Simulation summary

## orthorhombic Au2SiP2 [Cmcm]
DFT-PBEsol results
formation energy: 0.12 eV per atom

## monoclinic ordered YTa0.5Nb0.5O4 [C2], Br on the O site (BrO) (site 1 of 4), substitution level 1/16
DFT-r2SCAN results
substitution energy: 5.67 eV

## alpha-NiS [P63/mmc], Au substituting for Ni, 8.33% Au
DFT-PBE results
density of states within about 0.4 eV of the Fermi level: 0.706 states/eV per atom

## tetragonal MoNi intermetallic [P4/mmm]
SevenNet-l3i5 (machine-learned potential) results
formation energy: -0.02 eV per atom

## InGaAl2O6 [R3], neutral H interstitial, 40-atom cell, from the pure elements
DFT-PBE results
formation energy: 2.28 eV

## NiClI [R3m], sheet, 2 layers
PBE+D3(BJ) results
mean distance to the nearest neighbour: 2.534 Å
height between the outermost atoms: 8.920 Å
mean spacing of the layers: 6.091 Å

## rhombohedral ordered Cd0.5Hg0.5S0.5Te0.5 [R3m], (11-20) surface plane, 4.4-Å-thick slab
DFT-HSE06 results
theoretical band gap: 2.37 eV

## monoclinic ordered MgSn0.5Si0.5N2 [Pm]
PET-OMAD-S (machine-learned potential) results
energy of mixing from MgSnN2 and MgSiN2 in the R3m structure: 22.90 meV/atom

## monoclinic ordered WSe0.25Te1.75 [Pm], neutral antisite Se on the Te sublattice (SeTe) (site 2 of 7), 24-atom cell, μ_i = μ_i(pure element)
optB88-vdW results
remark: doubtful: it includes the strain energy of another functional's geometry
formation energy: -0.78 eV

## h-BN-type MgO, (0001) surface plane, 12.7-Å-thick slab
revPBE+D3 results
electron affinity: 1.93 eV
expt.: MgO (Fm-3m): electron affinity = 1 eV

## triclinic gallium selenide (GaSe) [P-1]
PBE+D3(BJ) results
volume: 23.9 Å³ per atom
expt.: GaSe (P63/mmc): volume = 24.13 Å³/atom (diffraction)

## 2H-MoTe2, neutral antisite Te on the Mo sublattice (TeMo), (0001) biaxial strain ε = -2%, 24-atom cell, Te-rich limit
PET-OMat-S (machine-learned potential) results
remark: doubtful: it includes the strain energy of another functional's geometry
formation energy: 2.85 eV

## La2ScAlO6 [R-3], (11-20) surface, 11.1 Å film
DFT-PBE results
electron affinity: 2.10 eV

## tetragonal zirconium silver zinc carbide (ZrAgZnC2) [I-4m2], (100) surface plane, 4.1-Å-thick slab
PET-OMAD-S (machine-learned potential) results
surface energy: 1.00 J/m²

## monoclinic TiMo6 intermetallic [C2/m]
EAM (force field) results
lowest optical phonon at the zone centre (negative if imaginary): 107.7 cm⁻¹

## trigonal ordered In0.75Ga0.25Te0.25Se0.75 [P3m1], neutral Se self-interstitial (Se_i), 32-atom host supercell
r2SCAN+D4 results
theoretical widest gap near the Fermi level: 0.787 eV
theoretical gap between filled and empty levels: 0.787 eV